DFT results

NbCo₆Ge₃Si₃ (space group P6mm); r2SCAN; N(E) within ~0.4 eV of E_F: 0.545 states/eV per atom
Au₅CuSn₆ (space group P3̄m1), (0001) in-plane biaxial strain of +0.8%; PBEsol; calculated VBM–CBM gap: 0.00 eV
W₂Mo (space group P3̄m1), (0001) in-plane biaxial strain of -0.75%; EAM (force field) (remark: without LO-TO splitting); top zone-centre optical mode: 249 cm⁻¹
Ge₂ZrTiO₈ (space group P2), (001) in-plane biaxial strain of -1.5%; r2SCAN; atomic volume: 11.5 Å3/atom
wurtzite aluminum antimonide (space group P6₃mc), [11̄00], [0001] shear strain component = +1.5%; CHGNet 0.3.0 (machine-learned potential); E_strain: 0.059 meV per atom; shear stress component: 0.042 GPa
CuGaO2 (space group Pna21), -1.5% biaxial strain in the (100) plane; PBEsol; calculated VBM–CBM gap: 0.20 eV; vs experimental value: unstrained CuGaO2 (Pna21): band gap = 1.47 eV (powder, diffuse reflectance absorption edge)
Y₂MnSe₄ (space group Fd3̄m); HSE06; total magnetic moment per atom: 0.71 μ_B/atom
TiSi₆C₇ (space group R3m), uniaxial [0001] strain of -1.5%; GFN1-xTB (tight binding); atomic volume: 11.2 Å3/atom